Calculated properties

rVV10 gives VHgS2 (Pmc21) (ISPIN = 1) a volume of 20.4 Å³ per atom.
GGA-PBEsol gives Al3MnSr (Pm-3m) a volume of 19.9 Å³ per atom.
r²SCAN predicts that W5Ta2Cu (Pm) has a volume of 15.9 Å³ per atom.
GGA-PBEsol predicts that PtCoAs (P4/nmm) has a volume of 13.6 Å³ per atom.
PET-OMat-S (machine-learned potential) gives Cu2Cd2MgO5 (Cm) (remark: not the ground state) a volume of 13.0 Å³ per atom.
rVV10 gives Ni2Te (Cmcm) a volume of 18.2 Å³ per atom.
WC predicts that Al8Cu3Ti (C222) (pressurized to 12 GPa) has a volume of 14.1 Å³ per atom.
DFT-LDA predicts that TiSn2NbS8 (P3m1) has a volume of 19.9 Å³ per atom.
GGA-PBEsol gives Au3Ge (Imm2) a volume of 17.6 Å³ per atom.
PET-OMAD-S+D3(BJ) (machine-learned potential) predicts that C22H17N (C2) (pressurized to 4 GPa) has a volume of 7.7 Å³ per atom. In the lab, C22H17N (C2) at ambient pressure shows a volume of 9.67 Å³/atom (133 K, diffraction).
PET-MAD-S 1.6 (machine-learned potential) predicts that ScWMo4 (C2/m) has a volume of 16.4 Å³ per atom.
SOGGA predicts that SnPb3S2Se2 (Pmm2) (uniaxially strained by +0.5% along [100]) has a volume of 26.1 Å³ per atom.